Simulation summary

Mg3(BO3)(CO3)(OH) [C2] / DFT-HSE06 / E_f -2.27 eV atom⁻¹
MnYSr2O5 [Pmma] / r²SCAN+U / E_f -2.98 eV atom⁻¹
LaGeP2 [P1] / r²SCAN+rVV10 / E_f -0.80 eV atom⁻¹
SnMo3SiN5 [P-3] / r²SCAN+rVV10 / E_f -0.72 eV atom⁻¹
Ba7H12 [P-6] / DFT-r2SCAN / E_f -0.55 eV atom⁻¹
KClO3 [P3m1] / DFT-r2SCAN / E_f -0.77 eV atom⁻¹; vs measured: KClO3 (P21/m): formation enthalpy -397.7 kJ/mol (298.15 K, National Bureau of Standards evaluation of thermochemical measurements)
Fe3Mn3Ge2B [P-62m] / DFT-r2SCAN / E_f -0.20 eV atom⁻¹
Mo2HfO6 [R32] / DFT-r2SCAN / E_f -2.36 eV atom⁻¹
WSc2N4 [Fd-3m] / DFT-r2SCAN / E_f -1.41 eV atom⁻¹
TiDyGe3 [P63/mmc] / DFT-r2SCAN / E_f -0.65 eV atom⁻¹
Ga2BeSiN4 [Pc] / DFT-r2SCAN / E_f -0.96 eV atom⁻¹
Ag4Se2O3 [P213], no spin / DFT-HSE06 / E_f -0.37 eV atom⁻¹
MoMg2Se3 [P1] / r²SCAN+rVV10 / E_f -0.89 eV atom⁻¹
RuMn3Si [P212121] / DFT-r2SCAN / E_f -0.36 eV atom⁻¹
Hf3Cr3Si3H2 [Pmmn] / DFT-r2SCAN / E_f -0.51 eV atom⁻¹
Zr2SnSe5 [Cm] / r²SCAN+rVV10 / E_f -1.24 eV atom⁻¹